Simulation summary

compound, space group, system, measured, functional, remark, volume [Å3/atom]
tetragonal perovskite SrRuO3, I4/mcm, -0.8% biaxial strain in the (001) plane, unstrained SrRuO3 (Pnma): volume = 12.08 Å³/atom (diffraction), DFT (PBE), -, 12.3
AuCuGe2, P-3m1, -1% biaxial strain in the (10-10) plane, -, DFT (PBE), -, 17.8
CdZn5S6, Cm, +0.8% biaxial strain in the (100) plane, -, DFT (PBE), -, 21.3
CoAgAl, I4mm, +0.8% uniaxial strain along [001], -, DFT (PBE), -, 14.0
Ni4InBi, F-43m, -, -, PET-OMat-S (machine-learned potential), -, 14.9
CaCdSn, P-62m, -, -, DFT-LDA, -, 24.6
elpasolite Cs2LiLaCl6, -, -, -, DFT (PBE), -, 31.9
CdHfO3, Pm-3m, -, -, MACE-MPA-0 (machine-learned potential), -, 13.7
MgSc2C2, P-6m2, -, -, r2SCAN meta-GGA, -, 15.7
Ga4Sb3Bi, Amm2, -, -, DFT (PBE), -, 30.8
zinc-blende InSb, F-43m, -, volume = 33.98 Å³/atom (diffraction), DFT-LDA, -, 33.7
TiGeC2, P6_3mc, -, -, PET-OMat-S+D3(BJ) (machine-learned potential), -, 12.6
RhCo3Ni4Al8, P4/mmm, -, -, DFT-LDA, -, 11.4
W5Co, Cmmm, at 2.5 GPa, -, DFT (PBEsol), -, 14.8
Hf3Zr4Sn, Pmm2, -, -, DFT (PBE), -, 22.8
ordered Mg0.5Zn0.5SnO3, R3, -, -, SevenNet-0 (machine-learned potential), -, 11.8
wurtzite-stannite MgCu2SiSe4, -, -1.5% uniaxial strain along [100], "unstrained MgCu2SiSe4 (Pmn21): volume = 21.98 Å³/atom (293 K, diffraction)", r2SCAN meta-GGA, -, 21.8
B1 CsF, -, at 3 GPa, CsF (Fm-3m) at ambient pressure: volume = 27.11 Å³/atom (diffraction), AM05, -, 24.8
NbMo3N4, P-3m1, -, -, DFT (PBEsol), -, 10.0
PbSi2N4, Cc, -, -, GFN1-xTB (tight binding), -, 12.4
Ge2C, Imm2, -, -, DFT-LDA, -, 14.3
CuZr, R-3m, -, -, EAM (force field), doubtful: it relaxed to a cell whose proportions differ from the given one's by over 8%, 17.2
W2TaN3, P-6m2, -, -, DFT (PBE), -, 10.6
CrN, I4/mmm, +2.4% biaxial strain in the (001) plane, unstrained CrN (Fm-3m): volume = 8.92 Å³/atom (diffraction), MACE-MPA-0 (machine-learned potential), -, 9.0